As measured, In2S3 (R-3c) has a volume of 21.83 Å³/atom (diffraction).
Task: estimate the DFT (LDA) result for rhombohedral In₂S₃ (space group #167).
Answer: volume per atom 21.3 Å3/atom

Task: estimate the HISS result for Co5Ge (space group Amm2) (remark: doubtful: the cell isn't fully relaxed).
Answer: volume per atom 12.9 Å3/atom

Q: What does DFT-PBEsol give for Ni₃In₂Se₂ shandite (-0.75% biaxial strain in the (11-20) plane)?
A: The volume per atom is 16.5 Å3/atom.

Q: What does DFT-HSE06 give for rhombohedral Na₃MnH₆ (space group #148) (-2.4% biaxial strain in the (11-20) plane)?
A: The volume per atom is 10.4 Å3/atom.

Q: What does PET-OMAD-S (machine-learned potential) give for trigonal BaPb₂Te₃ (space group #164)?
A: The volume per atom is 36.3 Å3/atom.

As measured, WCl6 (R-3) has a volume of 25.50 Å³/atom (diffraction).
Task: estimate the HSE06+D3 result for rhombohedral WCl₆ (space group #148).
Answer: volume per atom 28.3 Å3/atom

Task: estimate the PET-MAD-S 1.6 (machine-learned potential) result for tetragonal Cs₂SiCl₄Br₂ (space group #139).
Answer: volume per atom 31.6 Å3/atom

Task: estimate the SevenNet-l3i5 (machine-learned potential) result for Ca4Sc2Ga4O13 (space group I-42m).
Answer: volume per atom 17.0 Å3/atom